Compound, Space group, Case, Functional, Result, experiment
monoclinic BaEr2Si3O10, "P21/m, #11", -, r2SCAN, formation energy per atom -3.47 eV per atom, -
tetragonal NaSrHg2, "P4/mmm, #123", -, "r2SCAN, from the optical spectrum", intraband plasma frequency 5.73 eV, -
rhombohedral PbPtSe, "R3, #146", -, r2SCAN, computed bandgap 0.00 eV, -
Rb2UO2Cl4, C2/m, -, HSE06, computed bandgap 4.10 eV, -
orthorhombic Lu3Ir3H, "Pmmm, #47", -, r2SCAN+rVV10, formation energy per atom -0.89 eV per atom, -
orthorhombic Zr3Pb, "Cmcm, #63", -, PBEsol, magnetization M 0.00 μB per atom, -
B1 cesium hydride, -, -, r2SCAN, calculated density 3.43 g/cc; energy relative to the most stable decomposition products -70 meV/atom; atomization energy per atom 1.77 eV per atom, "density 3.42 g/cm³ (rock salt, direct determination), cohesive energy 82 kcal/mol, or 1.78 eV per atom (atomization energy per formula unit)"
hexagonal K2CeF6, "P-62m, #189", -, r2SCAN+rVV10, volume 14.8 A^3/atom, -
Ir2HgTe, P-6m2, -, r2SCAN+rVV10, volume 19.3 A^3/atom, -
KSbBr2F4, P42/m, -, r2SCAN, volume 26.3 A^3/atom, -
D019 ZrNi3, "P63/mmc, #194", -, r2SCAN, volume 12.8 A^3/atom, volume 13.13 Å³/atom (diffraction)
Nb2CAs MAX phase, P63/mmc, -, PBEsol, ρ(300 K) 17.2 μΩ cm, "resistivity 130 μΩ cm (211 MAX phase, 300 K)"
monoclinic KAgMgTe2, "P2/m, #10", -, r2SCAN+rVV10, calculated density 4.58 g/cc; energy relative to the most stable decomposition products -10 meV/atom; atomization energy per atom 3.06 eV per atom, -
rhombohedral Ca3Y6Cu5Si5, "R3m, #160", -, r2SCAN, computed bandgap 0.00 eV, -
monoclinic trifluorosilanol (Si(OH)F3), "Pc, #7", -, r2SCAN+rVV10, volume 8.6 A^3/atom, -
orthorhombic ZrGeSi, "Cmcm, #63", -, r2SCAN, calculated density 6.06 g/cc; energy relative to the most stable decomposition products 9 meV/atom; N(E_F) 0.20 per eV per atom, -
MoO2F2, Cmcm, -, HSE06, computed bandgap 4.36 eV, -
tetragonal Zr3Cd, "I4/mmm, #139", spin-paired calculation, r2SCAN, calculated density 7.25 g/cc; N(E_F) 0.605 per eV per atom, -
rhombohedral ordered Rb0.5Na0.5Br, "R-3m, #166", -, r2SCAN, calculated density 3.34 g/cc; energy relative to the most stable decomposition products 29 meV/atom; atomization energy per atom 2.99 eV per atom, -
SrTlSb, Pnma, -, r2SCAN+rVV10, volume 32.8 A^3/atom, -
hexagonal NaPbF3, "P63, #173", -, DD-r2SCANH with spin-orbit coupling, "DD-r²SCANH direct–fundamental gap difference E_g,dir − E_g 0.41 eV", -
hexagonal SrAu5, "P6/mmm, #191", -, r2SCAN, electron-phonon resistivity at 300 K along the direction of highest conductivity 8.68 μΩ cm; ratio of the largest to the smallest principal resistivity 2.93; phonon-limited resistivity at 77 K from the Ziman formula (r2SCAN) 3.65 μΩ cm; r2SCAN phonon-limited TCR at 300 K 0.34 % per K; r2SCAN Drude scattering time τ at 300 K 8.2 fs; r2SCAN plasma frequency 6.22 eV, -
cubic Ca2PtAg, "Fm-3m, #225", -, r2SCAN, volume 22.5 A^3/atom, -
KCo2P2, I4/mmm, -, r2SCAN+rVV10, formation energy per atom -0.58 eV per atom, -